{"formula": "Ga7As5Se3", "sg": "P213", "xc": "r2SCAN+rVV10", "theoretical band gap [eV]": 1.14}
{"formula": "Sr4Ru7Sb8", "sg": "Pmma", "xc": "r2SCAN meta-GGA", "bulk modulus [GPa]": 78}
{"formula": "Ga4AsP3", "sg": "P-43m", "case": "(331) surface", "xc": "r2SCAN+rVV10", "remark": "may be polar", "surface energy [J/m2]": 1.23}
{"formula": "In2WO6", "sg": "P212121", "case": "H_i defect", "xc": "derived from HSE06, and from the study of a defect (r2SCAN, against HSE06's band edges, with one trapped carrier's self-interaction removed), and from the study of a defect (r2SCAN, against HSE06's band edges)", "formation energy of H⁺ at hydrogen's donor level [eV]": 0.76}
{"formula": "Th2CdZnAs2N2", "sg": "R3m", "xc": "r2SCAN+rVV10", "formation energy [eV/atom]": -1.27}
{"formula": "CuTiSe2", "sg": "Pm", "xc": "optB86b-vdW", "magnetic moment [μB/atom]": 0.24}
{"formula": "MnRu3Ga4", "sg": "Im-3m", "xc": "r2SCAN meta-GGA", "largest atomic moment [μB]": 3.57, "lead of parallel spins over the best other order [meV per magnetic atom]": -235}
{"formula": "bismutocolumbite (BiNbO4)", "xc": "r2SCAN meta-GGA", "density [g/cm³]": 7.23, "energy above competing phases [meV/atom]": -38, "cohesive energy [eV/atom]": 5.65, "observed": "BiNbO4 (phase not stated): density = 7.297 g/cm³ (from XRD lattice parameters)"}
{"formula": "Sc6Ta3C6S2Br", "sg": "P-3m1", "xc": "r2SCAN meta-GGA", "density [g/cm³]": 6.86, "energy above competing phases [meV/atom]": 11, "cohesive energy [eV/atom]": 6.83, "states at Fermi level [per eV per atom]": 0.25}
{"formula": "Ta5Nb3C4", "sg": "P3m1", "xc": "r2SCAN meta-GGA", "volume [Å³/atom]": 13.9}
{"formula": "MgAs", "sg": "Pbca", "xc": "r2SCAN meta-GGA", "formation energy [eV/atom]": -0.57}
{"formula": "MnTaW6Se16", "sg": "Amm2", "xc": "r2SCAN+rVV10", "formation energy [eV/atom]": -0.62}
{"formula": "HfCuAu", "sg": "P4/nmm", "case": "(001) surface", "xc": "r2SCAN meta-GGA", "work function [eV]": 5.20}
{"formula": "Cs3AsO", "sg": "Cm", "xc": "HSE06 hybrid DFT", "theoretical least direct gap [eV]": 1.11}
{"formula": "Cs4Ta2Ni3Zn2As7", "sg": "P-4m2", "xc": "r2SCAN+rVV10", "formation energy [eV/atom]": -0.53}
{"formula": "Hf3Ir2CuInSb2", "sg": "Imm2", "case": "(132) surface", "xc": "DFT (PBEsol)", "remark": "may be polar", "surface energy [J/m2]": 1.86}
{"formula": "Dy2Si9B36C", "sg": "Cm", "xc": "r2SCAN meta-GGA", "remark": "4f moments left out", "magnetic moment [μB/atom]": 0.00}
{"formula": "Ba3Ir2O9", "sg": "P63/mmc", "case": "ion: Cu, by: interstitial, directions: 1", "xc": "r2SCAN (on a learned potential's structures, which DFT didn't relax again where its forces were small, with any size correction from that potential's own relaxations)", "remark": "here with no correction for the supercell's size", "migration barrier for interstitial Cu along the easiest path [eV]": 2.70}
{"formula": "lithium niobate-type ZnGeO3", "xc": "HSE06 hybrid DFT", "theoretical band gap [eV]": 3.71}
{"formula": "AlB2-type ZrB2", "sg": "P6/mmm", "case": "dilute Cr dopant", "xc": "r2SCAN meta-GGA", "heat of solution of Cr on Zr's site [eV]": 0.19, "heat of solution of Cr on Zr's site at saturation [eV]": 1.32, "change of volume by one atom of Cr on Zr's site [Å³]": -4.7, "binding energy of Cr on Zr's site with a vacancy [eV]": 0.31}
{"formula": "Ra2PoO4", "sg": "I4/mmm", "xc": "r2SCAN meta-GGA", "shear modulus [GPa]": 44, "Young's modulus [GPa]": 114}
{"formula": "PbSnO3", "sg": "R-3", "xc": "HSE06 with spin-orbit coupling where it matters, at 300 K", "density-of-states mass of the electrons in HSE06 [mₑ]": 6.40}
{"formula": "Ba6Sr4La2Cu3O6N6", "sg": "Fmmm", "xc": "DFT (PBEsol)", "formation energy [eV/atom]": -1.56}
{"formula": "TlInF4", "sg": "P21/m", "case": "(100) surface", "xc": "r2SCAN+rVV10", "surface energy [J/m2]": 0.28}
{"formula": "C3AsN3F8", "sg": "C2/c", "case": "(111) surface", "xc": "r2SCAN+rVV10", "remark": "perhaps lowered by a distortion", "surface energy [J/m2]": 0.11}
{"formula": "MnCrO4", "sg": "Cmcm", "xc": "r2SCAN+U", "volume [Å³/atom]": 12.7, "observed": "volume = 12.84 Å³/atom (298 K, diffraction)"}
{"formula": "PbSi17O36", "sg": "I-4", "case": "(301) surface", "xc": "r2SCAN meta-GGA", "remark": "perhaps lowered by a distortion", "surface energy [J/m2]": 1.78}
{"formula": "Mg2In2SeS4", "sg": "P-3m1", "case": "F_S defect", "xc": "the study of a defect in HSE06 (with r2SCAN+rVV10's lattice and size correction)", "defect's acceptor level by HSE06, above the valence-band top [eV]": 0.93, "defect's deepest level by HSE06, from the nearer band edge [eV]": 0.47, "F's donor level below the conduction-band bottom, by HSE06 [eV]": 0.47}
{"formula": "Ca2Al6O11", "sg": "P42/mnm", "case": "(111) surface", "xc": "r2SCAN meta-GGA", "surface energy [J/m2]": 1.94}
{"formula": "YTh5", "sg": "P-3m1", "xc": "r2SCAN meta-GGA", "volume [Å³/atom]": 32.3}
{"formula": "MnFeVSb2(PO4)6", "sg": "R3", "xc": "r2SCAN+U", "shear modulus [GPa]": 45, "Young's modulus [GPa]": 112}
{"formula": "Be5O4Te", "sg": "P-421m", "xc": "HSEsol", "theoretical least direct gap [eV]": 3.32, "density [g/cm³]": 3.90, "energy above competing phases [meV/atom]": 183}